First-principles data

Calculations on TiWCN [R3m] with PBEsol yield a volume of 9.9 Å³ per atom.

With PBEsol, we obtain for Ta2CrN3 [P-62m, No. 189] (at 12 GPa) a volume of 10.3 Å³ per atom.

With AM05, we obtain for diamond cubic Si [Fd-3m] a volume of 20.1 Å³ per atom. In the lab, it shows a volume of 20.02 Å³/atom (298 K, diffraction).

With MACE-MPA-0 (machine-learned potential), we obtain for CoPdSi2 [Pmn2_1, No. 31] a volume of 13.2 Å³ per atom.

Calculations on TiSnS3Se [P3m1] with PBE+D3(BJ) yield a volume of 21.3 Å³ per atom.

Calculations on RhCoPd2 [C2/m] with PBE yield a volume of 14.1 Å³ per atom.

With PBE+D3(BJ), we obtain for TiPS3 [R-3, No. 148] a volume of 18.1 Å³ per atom.

With PBE, we obtain for TaWCo4 [P-3m1] a volume of 12.3 Å³ per atom.

Calculations on NiCu2Al [P2/m, No. 10] (-1% biaxial strain in the (001) plane) with PET-OMat-S (machine-learned potential) yield a volume of 11.9 Å³ per atom.

With PBE+U, we obtain for Ni5MoO8 [C2/m, No. 12] a volume of 10.8 Å³ per atom.

Calculations on HfPtSi2 [Pmc21] (-2.4% biaxial strain in the (010) plane) with LDA (remark: doubtful: it relaxed to a cell whose proportions differ from the given one's by over 8%) yield a volume of 15.3 Å³ per atom.

With PET-OMat-S (machine-learned potential), we obtain for KNaLi2Se2 [P4mm, No. 99] a volume of 23.0 Å³ per atom.